| Compound | Symmetry | System | measured | Method | Remark | Result |
|---|---|---|---|---|---|---|
| monoclinic TiZrO4 | Cm | [010] axis strained uniaxially by +1.6% | - | rigid-ion Morse (force field) | - | E(ε) − E(0) 2.793 meV per atom; σ (uniaxial, tension positive) 4.128 GPa |
| hexagonal Ni2InSb | P-6m2 | - | - | SevenNet-0 (machine-learned potential) | - | shear modulus (VRH average) 27.50 GPa; polycrystalline Young's modulus (Hill) 76.22 GPa; elastic stiffness constant C11 138.4 GPa; elastic stiffness constant C12 102.8 GPa; elastic stiffness constant C13 87.95 GPa; elastic stiffness constant C33 167.5 GPa |
| orthorhombic NbLaPb2O6 | Pmm2 | - | - | PBE0@PBE | - | calculated energy band gap 3.61 eV |
| w-BN | P63mc | - | BN (cubic): static permittivity 7.1 (polycrystal, 298 K, hot-pressed compact of crystallites, infrared reflectivity oscillator analysis) | r2SCAN | - | static k value 6.9 |
| cubic SiSn | F-43m | - | - | PBE0@PBE | - | calculated energy band gap 1.68 eV |
| C54 TiSi2 | - | - | volume 14.14 Å³/atom (diffraction) | PET-OMAD-S (machine-learned potential) | - | cell volume per atom 13.8 Å3/atom |
| monoclinic PbSbS2Br | C2/m | - | - | SevenNet-l3i5 (machine-learned potential) | - | E_form -0.52 eV/atom |
| antiperovskite Na3OBr | - | - | - | PBE+D3 | - | cell volume per atom 19.0 Å3/atom |
| rhombohedral VTaLi2O6 | R3 | [0001] axis strained uniaxially by +1% | - | PBEsol | - | calculated smallest direct gap 2.494 eV |
| tetragonal RuSnSr2O6 | I4/m | - | - | MACE-MPA-0 (machine-learned potential) | without LO-TO splitting | top zone-centre optical mode 681 1/cm |
| tetragonal Ga6La | P4/nbm | - | - | PBE | doubtful: it includes the strain energy of another functional's geometry | E_form -0.35 eV/atom |
| trigonal CdAg2GeO4 | P-3m1 | - | - | SevenNet-l3i5 (machine-learned potential) | doubtful: it includes the strain energy of another functional's geometry | E_form -0.62 eV/atom |
| tetragonal Mn2Li2PAs | P4mm | - | - | MACE-MPA-0 (machine-learned potential) | - | lowest Γ-point phonon frequency excluding acoustic modes (imaginary reported as negative) 138.1 1/cm |
| anti-Ruddlesden-Popper Ba4Sb2O | I4/mmm | [110] axis strained uniaxially by +1.5% | - | PBE | - | calculated smallest direct gap 0.667 eV |
| monoclinic Al3Cu3Ir2 | C2/m | - | - | r2SCAN | - | E_form -0.47 eV/atom |
| Sb2STe2 | - | free-standing 2D crystal, +0.75% in-plane biaxial strain | - | HSE06@PBE | - | calculated smallest direct gap 1.204 eV |
| GaInSe2 | - | free-standing 2D crystal | - | PBE+D3(BJ) | without LO-TO splitting | top zone-centre optical mode 265 1/cm |
| half-Heusler SnNiZr | - | (001) biaxial strain, ε = -2% | - | LDA | - | E(ε) − E(0) 14.79 meV per atom; mean in-plane stress σ_∥ (positive = tensile) -6.775 GPa |
| La2VMoN4 | P-6m2 | +1% biaxial strain in the (0001) plane | - | PBEsol | - | cell volume per atom 12.2 Å3/atom |
| trigonal Sn4S5Se3 | P3m1 | (0001) biaxial strain, ε = +1.6% | - | PBE+D3(BJ) | - | (0001) out-of-plane strain -1.397 % |
| Zr2HfSiO8 | I-4m2 | - | - | HSE06 | - | calculated smallest direct gap 5.996 eV |
| trigonal Al2YInN4 | P3m1 | - | - | PBE | - | lowest Γ-point phonon frequency excluding acoustic modes (imaginary reported as negative) 60.65 1/cm |
| kesterite-type SnZnCu2Se4 | - | (001) biaxial strain, ε_∥ = +2.4%, ε_⊥ = 0 | - | PBEsol | - | mean NN distance 2.463 Å; d_min(Sn–first shell) 2.620 Å; d_max from Sn to its first coordination shell 2.620 Å |
| rhombohedral TiGa2SrO6 | R32 | keeping the SrAl2TiO6 lattice | - | PBEsol | doubtful | m_h* (harmonic average over directions) 1.755 mₑ |